Compound & Symmetry & System & Method & Remark & Result & expt. \\
\hline
BaSnO2Br2 & P4mm & - & r²SCAN+rVV10 & - & volume 22 A^3/atom & - \\
CsAlTe2 & Immm & - & HSE06 & - & longest Cs–X distance (X = first-shell neighbor) 4.080 angstrom & - \\
Ti2TaSn & P4_2/mmc & - & PBEsol+DMFT & - & maximum long-time d-shell magnetic moment in the paramagnetic phase 0.362 Bohr magnetons; maximum short-time (τ = 0) d-shell moment 1.677 Bohr magnetons; quasiparticle mass enhancement factor m*/mb 1.264 & - \\
InLaAu2Zn2 & C2/m & - & PBEsol & doubtful: it relaxed to a cell whose proportions differ from the given one's by over 8% & second-order elastic constant C33 96.25 GPa; second-order elastic constant C44 28.01 GPa; Poisson's ratio from the Hill-averaged bulk and shear moduli 0.353; polycrystalline longitudinal sound velocity 3.474 km/s; aggregate shear-wave velocity VS 1.658 km/s; Debye temperature derived from elastic moduli 203.4 K & - \\
LaAgF4 & P4/mmm & - & PBEsol & - & volume 16 A^3/atom & - \\
Hf4B3C & Pm-3m & - & PET-OMAD-S (machine-learned potential) & - & enthalpy of formation -0.5 eV per atom & - \\
CrBiTe2 & R-3m & at 1.5 GPa & PBEsol & doubtful: a reported test of magnetic order or of stability may not show what is said of it & largest single-site spin moment (m_max) 2.752 Bohr magnetons & - \\
Co2AuSn & P4/mmm & +1% biaxial strain in the (100) plane & PBEsol & - & volume 14 A^3/atom & - \\
NaLiWO4 & I-4 & - & WC & - & enthalpy of formation -2.2 eV per atom & - \\
MgHg2Te3 & P-3m1 & - & PBEsol & - & enthalpy of formation -0.3 eV per atom & - \\
Cu2HgGeSe3Te & Cm & +3.6% uniaxial strain along [010] & PBEsol & - & volume 24 A^3/atom & - \\
La3NbO7 & Pnma & - & PBEsol & - & isotropic shear modulus μ (Hill approximation) 59.95 GPa; VRH-averaged elastic modulus E 152.7 GPa; Poisson's ratio from the Hill-averaged bulk and shear moduli 0.273; polycrystalline longitudinal sound velocity 5.504 km/s; aggregate shear-wave velocity VS 3.074 km/s & Poisson's ratio 0.267 (polycrystal, 97.3% dense, ultrasonic pulse-echo) \\
K4ThSe4 & C2/m & - & PBEsol & - & volume 36 A^3/atom & - \\
NbV2S5Se & P3m1 & - & HSE06 & doubtful: it includes the strain energy of another functional's geometry & enthalpy of formation -1.0 eV per atom & - \\
PuIn3 & P4/mmm & - & PBEsol & not the ground state & enthalpy of formation -0.3 eV per atom & - \\
NaSbV4O12 & P-1 & +1% biaxial strain in the (001) plane & PBEsol & - & strain energy per atom 0.333 meV per atom; average in-plane stress (tensile positive) 0.536 GPa & - \\